rock-salt SrS (Fm-3m) / PET-MAD-S 1.6 (machine-learned potential) / volume 28 Å³/atom; vs measured: volume = 27.26 Å³/atom (diffraction)
Zn2SeTe (P3m1) / Stillinger-Weber (force field) (remark: without LO-TO splitting) / highest zone-center phonon frequency 314 cm-1
ReTaSe3Te (P3m1), under 1.5 GPa / PBE+D3(BJ) / volume 21 Å³/atom
TaVN2 (P-6m2), at 3 GPa / r²SCAN / density of states within about 0.2 eV of the Fermi level 0.060 states/eV per atom
ZrSi5N8 (I-4), -1.6% uniaxial strain along [100] / HSE06@PBE / calculated band gap 4.3 eV
PdCo (Pm-3m) / MACE-MPA-0 (machine-learned potential) / energy relative to the P-6m2 structure 77.13 meV/atom
AlPN2, sheet / HSE06 / electron affinity 4.0 eV
c-BN, (001)-plane biaxial strain: -2.4% / MACE-MPA-0+D3(BJ) (machine-learned potential) / volume 6 Å³/atom; vs measured: unstrained BN (F-43m): volume = 5.91 Å³/atom (diffraction)
Co7Pd3 (P3m1) / GGA-PBEsol / density of states within about 0.2 eV of the Fermi level 0.918 states/eV per atom / spin polarisation near the Fermi level -66.88 % / largest spin moment on one atom 1.993 μB
Pt / MACE-MPA-0 (machine-learned potential) / volume 16 Å³/atom; vs measured: volume = 15.08 Å³/atom (diffraction)
V3In3N8 (P-6), (0001)-plane biaxial strain: -0.8% / GGA-PBE / lattice constant a 8.595 Å / lattice constant c 3.306 Å / density 4.785 g/cm³ / mean distance to the nearest neighbour 1.856 Å / shortest distance from V to its first shell of neighbours 1.728 Å / longest distance from V to its first shell of neighbours 1.880 Å
AgAl (R-3m) / revPBE / resistivity times mean free path, ρλ (in the basal plane) 7.074 10⁻¹⁶ Ω m² / resistivity times mean free path, ρλ (along c) 12.22 10⁻¹⁶ Ω m²
Mn3LaB4O12 (R32) / PBE+U / lattice constant a 9.745 Å / lattice constant c 7.883 Å
cubic WO3, (001)-plane biaxial strain: -1.5% / GW (G0W0 from PBEsol) / calculated smallest direct gap 2.225 eV; vs measured: unstrained WO3 (P21/c): smallest direct gap = 3.5 eV (direct optical gap, photoelectrochemical)
B6N5P (P-6m2) / rev-vdW-DF2 / calculated smallest direct gap 0.421 eV
ordered SnS0.5Se0.5 (Pmn2_1) / r2SCAN+rVV10 / density 5.584 g/cm³ / mean distance to the nearest neighbour 2.688 Å / lattice constant a 4.038 Å / lattice constant b 11.34 Å / lattice constant c 4.525 Å / mean distance from the Sn site to its 3 nearest neighbours 2.703 Å